At the HSE06 level, AlH2SICl2 (P21) shows a calculated band gap of 5.39 eV. According to r2SCAN+rVV10, GeLi2MgTe4 (No. 82) has a calculated band gap of 1.40 eV. According to HSE06, Al4SnSb2Te (I-4) has a calculated band gap of 1.45 eV. According to HSE06, Cs2Hf2KMo2N8Rb (No. 4) has a calculated band gap of 2.85 eV. According to HSE06, AlCuS2 (No. 26) has a calculated band gap of 2.93 eV. Experimentally, AlCuS2 (I-42d) has a band gap of 3.5 eV (optical absorption and thermoreflectance). At the PBEsol level, GeLiMg4Pd4Sb3 (No. 160) shows a calculated band gap of 0.00 eV. According to PBEsol, Ta5As4Se (P-6m2) has a calculated band gap of 0.00 eV. At the HSE06 level, GeO4Ti (No. 14) shows a calculated band gap of 3.22 eV.